* cubic BaZrO3 [Pm-3m], -1.5% biaxial strain in the (001) plane: r2SCAN meta-GGA computed direct band gap 3.885 eV; vs experiment: unstrained BaZrO3 (cubic perovskite, Pm-3m): smallest direct gap = 4.89 eV (UV-visible transmittance)
* tetragonal HfZrO4 (HZO) [P-4m2], -1% strain applied along the [001] axis: r2SCAN meta-GGA computed direct band gap 4.728 eV
* tetragonal Ba3TiO5 [I4/mcm]: PBEsol0 computed direct band gap 4.752 eV
* monoclinic KLiH2O2 [Pm], (100) biaxial strain, ε∥ = -3%, ε⊥ = 0: DFT (PBE) computed direct band gap 3.130 eV
* monoclinic BiSbS3 [Cm]: PBE+D3 computed direct band gap 0.534 eV
* K2NiF4-type strontium orthostannate [I4/mmm], (100) in-plane biaxial strain of +1%: B3LYP computed direct band gap 5.107 eV; vs experiment: unstrained Sr2SnO4 (Cmce): optical gap = 4.6 eV (roughly, at an unstated temperature, by optical absorption)
* monoclinic Na2HPO4 (disodium hydrogen phosphate) [P21], -0.5% strain applied along the [010] axis: r2SCAN+rVV10 computed direct band gap 5.707 eV
* cassiterite (tin dioxide): r2SCAN meta-GGA computed direct band gap 1.768 eV; vs experiment: band gap = 3.54 eV (tetragonal, 300 K)
* LuB3O6 [C2]: HSE06 hybrid DFT computed direct band gap 6.926 eV
* tetragonal In3P2As [I-4m2]: r2SCAN meta-GGA computed direct band gap 0.687 eV
* monoclinic Ge4SSe2Te [Pm]: GW (G₀W₀@PBE) computed direct band gap 0.972 eV
* SnSe2 (tin diselenide), two-dimensional (2D) nanosheet: DFT-LDA computed direct band gap 1.024 eV
* trigonal GeSe2 (germanium diselenide) [P3221]: HSE06 hybrid DFT computed direct band gap 1.905 eV; vs experiment: GeSe2 (P21/c): band gap = 2.5 eV (crystalline)
* tetragonal TaNbO5 [I4mm]: r2SCAN meta-GGA computed direct band gap 1.733 eV
* orthorhombic Al4P3As [Amm2], (001) in-plane biaxial strain of +2%: WC computed direct band gap 1.201 eV
* hexagonal MoWS4 [P-6m2]: rVV10 computed direct band gap 1.549 eV; vs experiment: Mo0.5W0.5S2 (alloy, 2H, P63/mmc): smallest direct gap = 1.94 eV (80 K, reflectance spectroscopy)
* Sr3AlN3 [P63/m], on the lattice of Sr3GaN3: DFT (PBE) computed direct band gap 0.598 eV
* InBNAs [P-6m2]: r2SCAN+D3(BJ) computed direct band gap 0.981 eV
* trigonal Sn3SSe5 [P3m1]: DFT (PBE) computed direct band gap 0.855 eV; vs experiment: Sn3SSe5 (alloy, P-3m1): optical gap = 1.41 eV (300 K, piezoreflectance)
* cubic Sn3Si5 [P-43m], under uniaxial strain of +2.4% in the [111] direction, other dimensions fixed: DFT (PBE) computed direct band gap 0.598 eV
* monoclinic CdZnCl2Br2 [Cm], (100) in-plane biaxial strain of +2%: r2SCAN+D3(BJ) computed direct band gap 3.792 eV
* rhombohedral Na3SbS3 (sodium thioantimonite) [R3c], at 4 GPa: HSE06@PBE (remark: doubtful: the step to a band edge, which was taken from another method's bands, may not hold here) computed direct band gap 3.426 eV
* monoclinic Y2GeSiO7 [Pm], (001) in-plane biaxial strain of -1%: HSE06@PBE computed direct band gap 6.029 eV
* hexagonal Ca2H3NO6 [P-62m]: GW (G₀W₀@PBE) computed direct band gap 6.863 eV
* ZnCl2 (zinc chloride), two-dimensional (2D) nanosheet, -2% equibiaxial in-plane strain: HSE06@PBE computed direct band gap 6.056 eV
* WS2, sheet: PBE0@PBE computed direct band gap 3.131 eV
* monoclinic WMoO4 [Cm], at 3 GPa: RPBE computed direct band gap 1.335 eV
* orthorhombic SrMgHfTiO6 [Pmm2]: DFT (PBEsol) computed direct band gap 2.742 eV
* trigonal InGaN2 [P3m1], [0001], [1-100] shear strain component = +2.4%: HSE06@PBE computed direct band gap 1.328 eV; vs experiment: In0.5Ga0.5N (alloy, wurtzite, P63mc): band gap = 1.75 eV (film, 295 K, optical absorption)
* GeSi3 [Fmm2]: DFT (PBE) (remark: doubtful: the gap is so narrow that the bands may be crossed or inverted) computed direct band gap 0.398 eV
* Re2Se3S, two-dimensional (2D) nanosheet: DFT (PBE) computed direct band gap 1.395 eV
* trigonal SiC2 (silicon dicarbide) [P-3m1]: PBEsol0 computed direct band gap 3.707 eV